Calculated properties

r2SCAN+D3(BJ) run on Al3P2As (1 0 0) [I-4m2], 9.9-Å-thick slab finished: calculated direct band gap = 1.433 eV
HSE06@PBE run on LiSbSe2 [Cm], (010) surface, 8.4 Å film finished: calculated direct band gap = 0.399 eV
HSE06@PBE run on WMoO4Br4 [Pm], freestanding sheet, 2 monolayers finished: calculated direct band gap = 2.263 eV
PBE+D3 run on MgSiN2 [R3m] finished: calculated direct band gap = 1.543 eV; vs experiment: MgSiN2 (Pna21): smallest direct gap 6.35 eV (film, optical transmittance)
PBE+D3(BJ) run on Bi2Te3 [R-3m], sheet, 3 layers finished: calculated direct band gap = 0.454 eV; vs experiment: bulk Bi2Te3 (R-3m): smallest direct gap 0.18 eV
HSE06@PBE run on SnGeSeTe [Pm] finished: calculated direct band gap = 0.964 eV
HSE06@PBE run on wurtzite GaP (10-10) [P63mc], 10.1-Å-thick slab finished: calculated direct band gap = 2.296 eV; vs experiment: GaP (P63mc): band gap 2.19 eV (nanostructure, film, 10 K, photoluminescence excitation)
HSE06@PBE run on scheelite-type SrMoO4 (0 0 1) [I41/a], 6.1-Å-thick slab finished: calculated direct band gap = 5.659 eV
PBE+D3(BJ) run on HfZrN2Cl2 [C2/m] finished: calculated direct band gap = 2.323 eV
hybrid DFT (HSE06) run on GeO2, (101)-oriented slab, ≈7-Å-thick layer finished: calculated direct band gap = 4.109 eV
DFT (PBEsol) run on zinc blende Si0.5Ge0.5 (1 1 0), H-terminated 3.9 Å slab finished: calculated direct band gap = 2.093 eV
LDA (VWN) run on CdI2 [R-3m], sheet, 3 layers finished: calculated direct band gap = 2.287 eV; vs experiment: CdI2 (P63mc): smallest direct gap 3.8 eV (at an unstated temperature, by optical reflectivity, on a single crystal)
rev-vdW-DF2 run on PbBrI [P3m1], freestanding sheet, 4 monolayers finished: calculated direct band gap = 2.026 eV
HSE06@PBE run on MgSiO3 (1 0 0) [C2/m], 12.6-Å-thick slab finished: calculated direct band gap = 6.473 eV; vs experiment: bulk MgSiO3 (enstatite, Pbca): band gap 8.8 eV (300 K, normal-incidence specular reflectance)
SCAN run on rubidium potassium sulfide RbKS3 [Cmc21], (1 0 0) surface plane, 7.4-Å-thick slab finished: calculated direct band gap = 2.015 eV
HSE06@PBE run on Y2OTe2 (11-20) [P-6m2], 6.0-Å-thick slab finished: calculated direct band gap = 1.654 eV